DFT results

formula & symmetry & system & theory & remark & highest Γ-point phonon frequency [cm^-1] & measured \\
\hline
spinel cadmium indate & - & - & MACE-MPA-0 (machine-learned potential) & without LO-TO splitting & 571 & - \\
Ni2Ge & P63/mmc & -0.5% biaxial strain in the (11-20) plane & HSE06 & without LO-TO splitting & 299 & - \\
Ni3S2 & R32 & - & HSE06 & without LO-TO splitting & 351 & highest zone-centre phonon = 351 cm⁻¹ (Raman) \\
monoclinic LuFCl2 & C2/c & - & PBEsol & without LO-TO splitting & 479 & - \\
rhombohedral Al7PAs4Sb2 & R3m & - & PBEsol & without LO-TO splitting & 427 & - \\
hexagonal SnSc3 & P63/mmc & - & HSE06 & without LO-TO splitting & 260 & - \\
tetragonal Ni3Au4 & I4/mmm & - & r2SCAN & without LO-TO splitting & 247 & - \\
orthorhombic AgAu3 & Pmm2 & at 4.5 GPa & PBEsol & without LO-TO splitting & 171 & - \\
rhombohedral rubidium dibromoiodide (RbIBr2) & R-3m & - & LDA & without LO-TO splitting & 172 & - \\
trigonal Pb4Ge3Sn & P3m1 & - & MACE-MPA-0 (machine-learned potential) & without LO-TO splitting & 193 & - \\
rhombohedral Pb2Ge2STe3 & R3m & +3.6% biaxial strain in the (0001) plane, other dimensions held & PET-OMat-S (machine-learned potential) & without LO-TO splitting & 183 & - \\
Ni3Pb & P63/mmc & - & HSE06 & without LO-TO splitting & 239 & - \\